Task: estimate the CHGNet 0.3.0 (machine-learned potential) result for ZrCu in Pm-3m (+0.75% biaxial strain in the (001) plane).
Answer: cell volume per atom 17.6 Å3/atom

Q: What does GGA-PBEsol give for a two-dimensional (2D) nanosheet of SnReS₄ (remark: doubtful: it includes the strain energy of another functional's geometry)?
A: The formation energy from the elements is -0.25 eV atom⁻¹.

Task: estimate the PBE+D3(BJ) result for SbTaCl₈ in Cmmm, #65 (at a pressure of 1.5 GPa).
Answer: lattice parameter a 7.147 Å, lattice constant b 9.434 Å, cell parameter along the c axis 7.432 Å, density 3.886 g/cm³, average nearest-neighbor distance 2.383 Å and shortest Ta nearest-neighbour distance 2.301 Å

In experiments on TiS2 (P-3m1), a = 3.41, c = 5.702 Å (298 K, powder X-ray diffraction) and the density is 3.22 g/cm³ (hexagonal).
Task: estimate the PBE+D3(BJ) result for TiS₂ in P3̄m1, #164.
Answer: lattice parameter a 3.356 Å, cell parameter along the c axis 5.513 Å, density 3.458 g/cm³, average nearest-neighbor distance 2.408 Å, shortest S nearest-neighbour distance 2.408 Å and longest S bond length in the first coordination shell 2.408 Å

Task: estimate the AM05 result for TaW₄Nb₃ in Cmmm, #65.
Answer: cell volume per atom 16.4 Å3/atom

Measurements on unstrained TiO2 (rutile, P42/mnm) find an electronic permittivity of 7 and a refractive index of 2.616 (at 589 nm, lower of two principal indices).
Q: What does DFT-LDA give for rutile TiO₂ in P4₂/mnm, #136 (biaxial ε_∥ = +1.5%, (110) plane)?
A: The lowest ω_opt(Γ) (< 0 if imaginary) is -104.1 cm-1, the average electronic part of the relative permittivity is 8.129 and the directionally averaged long-wavelength refractive index is 2.851.

Q: What does GGA-PBEsol give for Cs₂AgYBr₆ in Fm3̄m, #225?
A: The density is 4.581 g/cm³, the average nearest-neighbor distance is 2.994 Å, the lattice parameter a is 11.10 Å and the avg. NN distance at the Ag site (6 neighbors) is 2.789 Å.

Experimentally, NiCu2Sn (alloy, Fm-3m) has a formation enthalpy of -56.39 kJ/mol (298 K, tin solution drop calorimetry).
Q: What does PET-OMat-S (machine-learned potential) give for NiCu₂Sn in Pmmn, #59?
A: The formation energy from the elements is -0.06 eV atom⁻¹.

When RbI (NaCl structure, Fm-3m) is measured, the static permittivity is 5 (350 K).
Q: What does DFT-LDA give for CsCl-type RbI?
A: The ε_s is 7.1.

Q: What does r²SCAN give for Ba₃HfZr₂O₉ in P4/mmm, #123?
A: The density is 6.889 g/cm³, the average nearest-neighbor distance is 2.264 Å, the lattice parameter a is 4.192 Å, the cell parameter along the c axis is 12.58 Å and the avg. NN distance at the Zr site (4 neighbors) is 2.096 Å.

Task: estimate the GGA-PBE result for InAlN2 in Cm (+0.8% biaxial strain in the (001) plane).
Answer: CBM effective mass 0.17 m0

Task: estimate the SevenNet-0 (machine-learned potential) result for InAlSn₄O₂ in P6̄m2, #187.
Answer: lowest ω_opt(Γ) (< 0 if imaginary) 13.74 cm-1

Task: estimate the GGA-PBEsol result for Sc₂GaIn₃N₆ in Cm, #8 (biaxial ε_∥ = -3%, (100) plane) (remark: doubtful).
Answer: hole conductivity effective mass (directional harmonic mean) 0.477 m0

Task: estimate the GGA-PBE result for Y2NiTiO6 in P4/mmm (remark: not the ground state; doubtful).
Answer: largest local magnetic moment (spin contribution) 0.418 μ_B

Task: estimate the GGA-PBEsol result for GaInN₂ in Cm, #8.
Answer: density 7.922 g/cm³, average nearest-neighbor distance 2.118 Å, lattice parameter a 16.39 Å, lattice constant b 3.136 Å, cell parameter along the c axis 5.516 Å and interaxial angle β in the conventional cell 109.4 °

Q: What does PBE+U give for BaNb₄V₂O₁₆ in Amm2, #38?
A: The computed E_g sampled on the k-grid (possibly larger than the full-zone gap, set to 0 when less than 0.1 eV) is 0.91 eV.

Task: estimate the MACE-MPA-0 (machine-learned potential) result for Sn₃Si₄Ge₇ in R3m, #160 (R3m-type order, 29% pairs of dissimilar atoms).
Answer: formation energy from the elements 0.08 eV atom⁻¹

Task: estimate the mBJ result for Zn₃Te₂S in Cmc2₁, #36.
Answer: hole conductivity effective mass (directional harmonic mean) 0.451 m0

Task: estimate the r²SCAN result for Cs₂ScTa₂O₈ in P4/mmm, #123 (remark: doubtful).
Answer: mean density of states in a window of roughly ±0.4 eV centred on E_F 0.383 states/eV per atom

In experiments on BP (F-43m), the density is 2.9 g/cm³.
Q: What does rev-vdW-DF2 give for BP in P6̄m2, #187?
A: The density is 2.175 g/cm³, the average nearest-neighbor distance is 1.853 Å, the lattice parameter a is 3.210 Å, the cell parameter along the c axis is 7.150 Å and the avg. NN distance at the P site (3 neighbors) is 1.853 Å.

Task: estimate the GGA-PBE result for alpha-MoSi₂ in I4/mmm, #139 (under uniaxial strain of +1.6% in the [110] direction, other dimensions fixed).
Answer: mean density of states in a window of roughly ±0.2 eV centred on E_F 0.085 states/eV per atom, strain energy E_s 4.474 meV atom⁻¹ and uniaxial stress (+ tensile, − compressive) 6.638 GPa

Q: What does HSE06@PBE give for a two-dimensional (2D) nanosheet of Bi₂Te₃ (biaxial in-plane strain ε = -1%)?
A: The electron affinity is 4.17 eV.

As measured, TeO2 (P43212) has a formation enthalpy of -322.7 kJ/mol (298.15 K).
Task: estimate the GGA-PBE result for TeO₂ in P2₁2₁2₁, #19 (remark: doubtful: it relaxed to a cell whose proportions differ from the given one's by over 8%).
Answer: formation energy from the elements -0.76 eV atom⁻¹

Q: What does PBE+D3 give for Ge₂SiN₄ in R3m, #160?
A: The CBM effective mass is 0.37 m0.

Task: estimate the PET-OMAD-S (machine-learned potential) result for SnWO₅ in I4mm, #107 (remark: without LO-TO splitting).
Answer: top zone-centre optical mode 1009 cm-1

Q: What does GGA-PBE give for CaMn₂Pb₂ in I4/mmm, #139 (antiferromagnetic order between adjacent (110) planes)?
A: The total magnetic moment per atom is 0.00 μB per atom.

In experiments on RuTe2 (Pa-3), the volume is 21.75 Å³/atom (diffraction).
Task: estimate the optB88-vdW result for cubic RuTe₂.
Answer: cell volume per atom 22.8 Å3/atom

Q: What does GGA-PBE give for Zr₂Ti₃N₅ in C2/m, #12 (biaxial ε_∥ = +1.5%, (001) plane)?
A: The longest Ti bond length in the first coordination shell is 2.268 Å and the strain perpendicular to the (001) plane is -0.880 %.

Experiment gives Cu2HgSnSe4 (I-42m) a volume of 24.25 Å³/atom (diffraction).
Task: estimate the PET-OMat-S (machine-learned potential) result for stannite Cu2HgSnSe4 in I-42m.
Answer: cell volume per atom 25.5 Å3/atom

Measurements on InTe (P63/mmc) find a band gap of 2.1 eV (film, 1 layer, scanning tunnelling spectroscopy).
Task: estimate the GW (G₀W₀@PBE) result for InTe in P6₃/mmc, #194 (remark: doubtful: the step to a band edge, which was taken from another method's bands, may not hold here).
Answer: computed bandgap 0.68 eV

Task: estimate the PBE+D3(BJ) result for In₄S₃Se₃ in P2/m, #10.
Answer: formation energy from the elements -0.56 eV atom⁻¹

Task: estimate the GGA-PBE result for AuAlAsI in R3m, #160 (biaxial ε_∥ = +0.8%, (0001) plane).
Answer: strain perpendicular to the (0001) plane -0.532 %